Calculated properties

According to r2SCAN+rVV10, the (110) surface of Cs2MnBr6 (space group Fm-3m) (11.2 Å film) has an ionization energy of 6.54 eV. According to SCAN+rVV10, Ba5SnS6 (space group C2/m) (remark: doubtful: it includes the strain energy of another functional's geometry) has an energy of formation of -2.11 eV/atom. At the revTPSS level, the (010) facet of Pb6Se5Te (space group C2/m, #12) (6.5 Å thick film) shows a computed band gap of 0.00 eV. According to HSE06, CoTi (space group Pnma, #62) (remark: doubtful: it includes the strain energy of another functional's geometry) has an energy of formation of -0.06 eV/atom. Experimentally, CoTi (Pm-3m) has a formation enthalpy of -82.6 kJ/mol (298 K, direct synthesis calorimetry). According to MVS, the neutral point defect La_{Ni} (site 2 of 3) in ordered LaNi2Ge0.5Si1.5 (space group P-4m2, #115) (30-atom simulation cell) has a density of states within about 0.4 eV of the Fermi level of 0.510 states/eV per atom. According to LDA, the neutral point defect O_{i} in GaMnLa3S7 (space group P6_3, #173) (24-atom simulation cell) (remark: not the ground state) has a net spin moment of the cell of 10 μB and a largest spin moment on one atom of 4.529 μB. At the PBEsol level, a neutral Zr-on-Au antisite in Zr6AuGa (space group Pm-3) (32-atom cell) shows a density of states within about 0.4 eV of the Fermi level of 1.043 states/eV per atom. At the HSE06 level, the neutral point defect Ru_{Sc} in SnPtRuSc (space group I-4m2, #119) (32-atom supercell, referenced to the pure elements) (remark: doubtful: it includes the strain energy of another functional's geometry) shows a defect formation energy of 3.23 eV. At the r²SCAN level, AuCaSrO2Cl (space group P2/m, #10) (remark: doubtful) shows a mean electron mass of 0.60 m_e. According to rev-vdW-DF2, the point defect Hf_{Mo} in CrMoV2 (space group Fm-3m, #225) (sublattice concentration 1/8) has a density of states within about 0.4 eV of the Fermi level of 1.052 states/eV per atom. According to PBEsol, a (100)-oriented slab of TiWTa2C4 (roughly 9 Å in thickness, outermost Ti sites occupied by V) has a mean distance to the nearest neighbour of 2.077 Å, a height between the outermost atoms of 6.700 Å and a distance from a replaced site to the nearest atom of the rest of the film of 1.956 Å. At the HSE06@PBE level, the (100) facet of theta-aluminum oxide (17.2 Å thick film) shows an ionization energy of 8.15 eV.